Computed values

Task: estimate the HISS result for RhCoNi₂Pt₂ (space group Cm, No. 8).
Answer: net magnetic moment μ 0.98 μB per atom

Task: estimate the HSE06 result for NbAs (space group I41md).
Answer: atomic volume 17.2 Å³/atom
In the lab, NbAs (I41md) shows a volume of 17.39 Å³/atom (diffraction).

Q: What does PBEsol give for CaTaNbIr₃ (space group I4/mmm, No. 139)?
A: The bulk modulus B is 154 GPa.

Q: What does PBEsol+DMFT give for Ti2RuNiBi2 (space group I-42d)?
A: The maximum PM-phase persistent d-shell moment is 0.025 μ_B and the maximum instantaneous local moment of a d shell is 1.614 μ_B.

Q: What does AM05 give for TiMnAs (space group P-62m) (spins parallel)?
A: The spin polarisation of the electronic states near the Fermi level is 6.29 % and the highest spin magnetic moment among all atomic sites is 0.461 μ_B.

Task: estimate the PBEsol result for BaZrSn2O6 (space group P4mm).
Answer: average electron effective mass 0.58 m₀

Q: What does LDA give for LaNi₄Ag (space group F4̄3m, No. 216) (in the LaPt₄Ag lattice)?
A: The computed energy gap is 0.00 eV.

Q: What does HSEsol give for V3CrC4 (space group P4/mmm)?
A: The atomic volume is 8.4 Å³/atom.

Q: What does LDA give for Ge2ZnO2Cl2 (space group C2/m)?
A: The mh* (harmonic average over directions) is 1.789 m₀.

Task: estimate the GFN1-xTB (tight binding) result for ordered Ge₀.₁₂₅Si₀.₈₇₅ (space group Cm, No. 8) ((010) in-plane biaxial strain of -1.6%).
Answer: atomic volume 21.8 Å³/atom

Q: What does PET-OMAD-S (machine-learned potential) give for SrCaPd2Al4Si2 (space group C2)?
A: The lowest zone-center optical phonon frequency (negative if imaginary) is 74.73 cm-1.

Task: estimate the HSE06 result for Mo₂SnC (space group R3m, No. 160) (remark: doubtful: it includes the strain energy of another functional's geometry).
Answer: E_form 0.07 eV/atom

Q: What does r2SCAN give for Hf₃Ta₂N₅ (space group C2/m, No. 12) ((001) in-plane biaxial strain of +3.6%)?
A: The distance from tantalum to the furthest atom in its first coordination sphere is 2.398 Å and the (001) out-of-plane strain is -2.181 %.

Task: estimate the MACE-MPA-0 (machine-learned potential) result for Ir₅Zn₃ (space group Cmmm, No. 65).
Answer: atomic volume 14.3 Å³/atom

Q: What does PBEsol give for MnAu₆Zn (space group C2/m, No. 12)?
A: The DOS near EF (about ±0.2 eV) is 0.378 states/eV per atom, the spin polarisation of the electronic states near the Fermi level is -23.36 % and the highest spin magnetic moment among all atomic sites is 3.976 μ_B.

Q: What does optB86b-vdW give for Ru₇RhNi₂ (space group P3m1, No. 156) (remark: doubtful: it includes the strain energy of another functional's geometry)?
A: The E_form is 0.06 eV/atom.

Task: estimate the AM05 result for ZnInGaSnN4 (space group Aem2) (Cm order with 100% unlike pairs).
Answer: average electron effective mass 0.05 m₀

Q: What does MS-B86bl give for V₂MoSe₆ (space group P6̄m2, No. 187)?
A: The highest spin magnetic moment among all atomic sites is 1.094 μ_B.

Q: What does PBEsol give for Ta₄RhSi (space group I422, No. 97)?
A: The lowest zone-center optical phonon frequency (negative if imaginary) is 90.06 cm-1.

Q: What does PBEsol give for SnVF₅ (space group Immm, No. 71) (FM ordering)?
A: The atomic volume is 16.0 Å³/atom.

Task: estimate the r2SCAN result for La₃Au₃Sb₂AsH₃ (space group R3, No. 146).
Answer: average electron effective mass 0.66 m₀

Task: estimate the HSE06 result for Mg2AgAuSe4 (space group Cmmm).
Answer: computed energy gap 0.46 eV

Q: What does r2SCAN+D3(BJ)-ATM give for C₅H₆N₂O₅ (space group P1̄, No. 2)?
A: The E_form is -0.73 eV/atom.

Task: estimate the SevenNet-0 (machine-learned potential) result for Cs2BaCdAs2 (space group I4mm) (remark: doubtful: it relaxed to a cell whose proportions differ from the given one's by over 8%).
Answer: frequency of the highest optical mode at Γ in the computed cell 148.1 cm-1 and energy difference ΔE with respect to the P4̄m2 ordered configuration 5.512 meV per atom